DFT results

With HSEsol, we obtain for Ni2PtCu3 [P3m1, #156] a computed energy band gap of 0.00 eV.
With PBEsol+DMFT, we obtain for PtPdCo2 [P4/mmm, #123] a computed energy band gap of 0.00 eV.
Calculations on In2ZnGeN4 [I-42m, #121] with PBE0 yield a computed energy band gap of 2.27 eV.
Calculations on Bi4Sb2S3 [P-3m1, #164] (+2.25% biaxial strain in the (0001) plane) with GLLB-SC (remark: doubtful: the k-points may have missed a band edge, or a crossing of bands) yield a computed energy band gap of 0.95 eV.
With GLLB-SC, we obtain for InSc3N4 [I4/mmm, #139] (at 6 GPa) a computed energy band gap of 1.90 eV.
With rSCAN, we obtain for ZnCoV4 [P4/mmm, #123] a computed energy band gap of 0.00 eV.
Calculations on HfGe3Zr4N2 [Fmmm, #69] with r2SCAN+SOC yield a computed energy band gap of 0.00 eV.
Experiment gives In2O3 (Ia-3) an optical gap of 3.75 eV (undoped). With evGW0@PBEsol, we obtain for bixbyite In2O3 (+2.4% biaxial strain in the (001) plane) a computed energy band gap of 1.58 eV.
With HSE06, we obtain for RbCsHCl [R3m, #160] (+1.6% biaxial strain in the (0001) plane, other dimensions held) a computed energy band gap of 4.17 eV.
In experiments on Si0.5Ge0.5 (alloy, amorphous), the optical gap is 1.43 eV (film, hydrogenated a-Si,Ge:H, about 50 at.% Ge, magnetron sputtered, Tauc plot). Calculations on SiGe [P63mc] with evGW0@r2SCAN yield a computed energy band gap of 1.08 eV.
With HSE06, we obtain for HgCdZn2S3Se [Amm2, #38] (+2.25% biaxial strain in the (100) plane, other dimensions held) a computed energy band gap of 1.36 eV.
In the lab, unstrained CdGeAs2 (I-42d) shows a band gap of 0.56 eV (295 K, infrared transmission). Calculations on chalcopyrite CdGeAs2 [I-42d] (+3% uniaxial strain along [110]) with r2SCAN (remark: doubtful: the gap is so narrow that the bands may be crossed or inverted) yield a computed energy band gap of 0.11 eV.
With AM05, we obtain for VNb2CN2 [Amm2, #38] a computed energy band gap of 0.00 eV.
Calculations on Al8CoZr2 [P4/mmm, #123] with HISS+SOC yield a computed energy band gap of 0.00 eV.
Calculations on ZnMnO2 [P-4m2, #115] with vdW-DF-cx yield a computed energy band gap of 0.00 eV.
As measured, SnGe7 (alloy, Fd-3m) has a band gap of 0.44 eV (film, 295 K, micro-photoluminescence peak of the direct band-edge emission). Calculations on SnGe7 [P-4m2] with HSE12 yield a computed energy band gap of 0.54 eV.
With HSE06, we obtain for Zn2ZrO4 [Pbam] a computed energy band gap of 4.42 eV.
Calculations on BaCaN12 [Pm] with HSEsol+SOC yield a computed energy band gap of 5.02 eV.
Calculations on Ba2AsCl [R-3m, #166] (on the lattice of Ba2PCl) with WC yield a computed energy band gap of 0.86 eV.
With LDA, we obtain for PtMo3Se8 [R-3, #148] a computed energy band gap of 0.00 eV.
With HSE06, we obtain for InNaCs2Br6 [Fm-3m, #225] a computed energy band gap of 3.11 eV.
With r2SCAN, we obtain for CaLa2TiO6 [R-3] a computed energy band gap of 3.71 eV.
With HISS, we obtain for La2Pt2SbP [P3m1] a computed energy band gap of 0.00 eV.
As measured, Si (diamond cubic, Fd-3m) at ambient pressure has a band gap of 1.12 eV (300 K, absorptance spectroscopy with Tauc analysis). With rVV10, we obtain for Si [P21/m, #11] (at 6 GPa) a computed energy band gap of 0.31 eV.
With HSE06, we obtain for IrNbTa2 [P42/mmc, #131] a computed energy band gap of 0.00 eV.
Calculations on MnTiTe4 [P-3m1, #164] (at 0.5 GPa) with MS-B86bl yield a computed energy band gap of 0.00 eV.
Calculations on PtTi2N [R-3m, #166] with PBEsol yield a computed energy band gap of 0.00 eV.
With HSE03, we obtain for WNbSi4 [P4/nmm] a computed energy band gap of 0.00 eV.
Experiment gives In2CaS4 (Fd-3m) an optical gap of 2.03 eV (powder, direct, hydrothermal microspheres, UV-Vis DRS Tauc plot). Calculations on In2CaS4 [Cccm, #66] with r2SCAN yield a computed energy band gap of 2.61 eV.
With DD-RSH-CAM, we obtain for Ca3SbCl3 [Pm-3m, #221] a computed energy band gap of 3.61 eV.
With HSE06, we obtain for NaKCsSb [P-3m1, #164] (-1.5% uniaxial strain along [11-20]) a computed energy band gap of 0.95 eV.
Calculations on antiperovskite AlGd3C with HSE06 yield a computed energy band gap of 0.00 eV.